Simulation summary

PET-MAD-S 1.6 (machine-learned potential) run on Li3H2F (P-3m1) finished: formation enthalpy = -1.36 eV/atom
DFT (PBEsol) run on ScNbO4 (scandium niobate) (P2_1/c) finished: harmonic mean of the directional hole effective masses = 3.230 m_0, G_VRH = 95.73 GPa, Hill-averaged Young's modulus = 247.6 GPa, highest Γ-point phonon frequency of the simulation cell = 822.5 cm-1, Poisson's ratio from the Hill-averaged bulk and shear moduli = 0.293, polycrystalline longitudinal sound velocity = 8.307 km/s
PET-OMAD-S (machine-learned potential) run on ZnCd3C4N8 (R-3m) finished: single-crystal elastic constant C44 = 11.77 GPa, highest Γ-point phonon frequency of the simulation cell = 2043 cm-1, ΔE_mix vs. R-3m CdCN2 and R-3m ZnCN2 = 9.833 meV atom⁻¹, Poisson's ratio from the Hill-averaged bulk and shear moduli = 0.382, polycrystalline longitudinal sound velocity = 5.280 km/s, S-wave velocity of the polycrystalline material = 2.308 km/s
DFT (r2SCAN) run on 1T-silicon ditelluride (P-3m1) finished: mean Fermi speed = 5.176 10⁵ m/s
PET-MAD-S 1.6 (machine-learned potential) run on ZrS (P4/nmm), -1% biaxial strain in the (001) plane (remark: doubtful: it relaxed to a cell whose proportions differ from the given one's by over 8%) finished: volume per atom = 18.5 Å^3/atom; vs experiment: unstrained ZrS (P4/nmm): volume 19.88 Å³/atom (diffraction)
DFT (PBEsol) run on NiCu2Sn4 (C2/m), uniaxial strain ε = -1% along [001] finished: theoretical E_gap = 0.00 eV
r2SCAN+D3(BJ) run on ceria (CeO2) (Fm-3m), +3% shear strain between [001] and [110] finished: strain energy per atom = 2.150 meV atom⁻¹, shearing stress = 1.731 GPa
DFT (r2SCAN) run on Hf3SnO8 (I-42m), +3.6% biaxial (001) strain at constant perpendicular cell length finished: strain energy per atom = 50.60 meV atom⁻¹, average in-plane normal stress (+ tensile, − compressive) = 18.63 GPa